We ran PET-OMat-S (machine-learned potential) on In$_{3}$Bi intermetallic in Fm-3m and found that its formation energy is 0.03 eV per atom.
We ran r²SCAN+rVV10 on B1 Ga1 N1 P1 in P-6m2 and found that its volume is 17.7 Å³ per atom.
We ran PBE+D3(BJ) on SbB5N6 in R32 (remark: doubtful) and found that its density of states within about 0.4 eV of the Fermi level is 0.360 states/eV per atom.
When the zirconium tin selenide Zr$_{5}$Sn$_{3}$Se in P6$_{3}$/mcm (-1.6% equibiaxial strain in (0001)) is calculated with GGA-PBEsol, the strain normal to the (0001) plane is 1.075 %.
When HfNbO4 in P-4m2 (-3% uniaxial strain along [100]) is calculated with GGA-PBEsol, the density of states within about 0.2 eV of the Fermi level is 0.659 states/eV per atom, the energy relative to the unstrained cell is 9.195 meV/atom and the uniaxial stress, positive in tension is -8.880 GPa.
We ran r²SCAN on cubic perovskite BaZrO$_{3}$ (ε_[110] = -0.8%, uniaxial) and found that its volume is 14.9 Å³ per atom. Experimentally, unstrained BaZrO3 (Pm-3m) has a volume of 14.73 Å³/atom (diffraction).
When FeV4TaO12 in Cmmm is calculated with PET-OMat-S (machine-learned potential) (remark: not the ground state), the lowest optical phonon at the zone centre (negative if imaginary) is -43.58 cm⁻¹.
When C2 Si1 Ti1 in P3m1 (+3% biaxial strain in (0001), no Poisson relaxation) is calculated with GGA-PBEsol, the hole mass (harmonic mean over directions) is 4.728 m_e, the energy relative to the unstrained cell is 27.16 meV/atom and the mean in-plane stress, positive in tension is 12.00 GPa.
We ran GFN1-xTB (tight binding) on omega-Nb in P6/mmm (remark: without LO-TO splitting) and found that its highest zone-center phonon is 143 cm⁻¹.
We ran SCAN on the lead bismuth vanadium oxide Pb$_{2}$BiVO$_{6}$ in Amm2 and found that its electron effective mass is 0.76 electron masses.
When the cadmium mercury sulfide CdHgS$_{2}$ in R3m (ε_[11-20] = +0.5%, uniaxial) is calculated with PET-MAD-S 1.6 (machine-learned potential), the volume is 25.8 Å³ per atom.
We ran PET-OMat-S (machine-learned potential) on Fe5CoB6 in Amm2 (+2.4% biaxial strain in the (100) plane) and found that its energy relative to the unstrained cell is 10.50 meV/atom and its mean in-plane stress, positive in tension is 8.738 GPa.
When Se1 Te3 W2 in P3m1 is calculated with optB88-vdW, the volume is 25.6 Å³ per atom.
When L12 AuCu3 in Pm-3m (at 8 GPa) is calculated with GGA-PBEsol, the lattice constant a is 3.664 Å, the density is 13.09 g/cm³, the mean distance to the nearest neighbour is 2.591 Å, the shortest distance from Cu to its first shell of neighbours is 2.591 Å, the longest distance from Cu to its first shell of neighbours is 2.591 Å and the change in volume is -4.116 %. Experimentally, AuCu3 (AuCu3 I, Pm-3m) at ambient pressure has a = 3.749 Å (single crystal, 298 K, X-ray diffraction).
When C1b MnPtSb is calculated with GGA-PBEsol, the magnetic moment is 1.35 μB per atom. In the lab, it shows a saturation moment per atom of 1.33 μB (C1_b half-Heusler).
We ran GGA-PBE on Ruddlesden-Popper Sr$_{2}$HfO$_{4}$ and found that its volume is 15.7 Å³ per atom.
When the tin oxide SnO$_{2}$ in P6$_{2}$22 is calculated with GGA-PBEsol, the formation energy is -1.26 eV per atom. Experiment gives SnO2 (tetragonal, P42/mnm) a formation enthalpy of -577.63 kJ/mol (298 K).
When the titanium vanadium sulfide TiVS$_{4}$ in P-3m1 is calculated with PBE+D3(BJ), the lowest optical phonon at the zone centre (negative if imaginary) is 50.05 cm⁻¹.
We ran DFT-LDA on the neodymium selenide NdSe in Fm-3m (at the lattice parameters of NdTe) and found that its magnetic moment is 1.96 μB per atom.
When S1 Se2 Te1 Zn4 in P-42m is calculated with WC, the computed band gap is 0.95 eV.
When Fe4O3F5 in Amm2 (-2.25% uniaxial strain along [010]) is calculated with SevenNet-l3i5 (machine-learned potential), the volume is 11.6 Å³ per atom.
We ran GGA-PBE on Ca$_{5}$Sm$_{2}$Fe$_{4}$Sn$_{13}$ intermetallic in P4/m and found that its lattice constant a is 11.32 Å and its lattice constant c is 4.623 Å.
When Cl1 I1 In1 Na1 in R3m (pressurized to 2 GPa) is calculated with GGA-PBE, the static dielectric constant is 13.0.
When As1 Hg2 I1 in P3m1 is calculated with PET-OMat-S (machine-learned potential), the formation energy is 0.02 eV per atom.
We ran LDA (VWN) on the silver cadmium antimonide AgCdSb in F-43m and found that its density of states within about 0.2 eV of the Fermi level is 0.319 states/eV per atom and its mean Fermi velocity is 9.240 10⁵ m/s.
When the hafnium zirconium niobium nitride Hf$_{2}$ZrNb$_{2}$N$_{5}$ in I4mm is calculated with PET-MAD-S 1.6 (machine-learned potential), the volume is 11.4 Å³ per atom.
When the potassium iron titanium oxide KFeTi$_{3}$O$_{8}$ in Cm is calculated with r²SCAN, the largest spin moment on one atom is 4.100 μB.
When rock-salt ScN in Fm-3m (-2.25% biaxial strain in (001), no Poisson relaxation) is calculated with SCAN, the energy relative to the unstrained cell is 25.67 meV/atom and the mean in-plane stress, positive in tension is -15.81 GPa.
We ran PW91 on Se4 Si1 Zr1 in Cmmm and found that its density of states within about 0.2 eV of the Fermi level is 0.180 states/eV per atom.
When L21 VCo$_{2}$Al is calculated with GGA-PBEsol, the computed band gap is 0.00 eV.
We ran GGA-PBE on wurtzite GaAs and found that its shear modulus (Hill average) is 39.93 GPa, its Young's modulus (Hill average) is 98.17 GPa, its elastic constant C11 is 119.6 GPa, its elastic constant C12 is 37.56 GPa and its elastic constant C13 is 22.88 GPa. Measurements on GaAs (F-43m) find a shear modulus of 47 GPa (polycrystal, 298 K) and a Young's modulus of 119 GPa (single crystal).
When BiSbS3 in C2 is calculated with optB88-vdW, the computed band gap is 0.78 eV.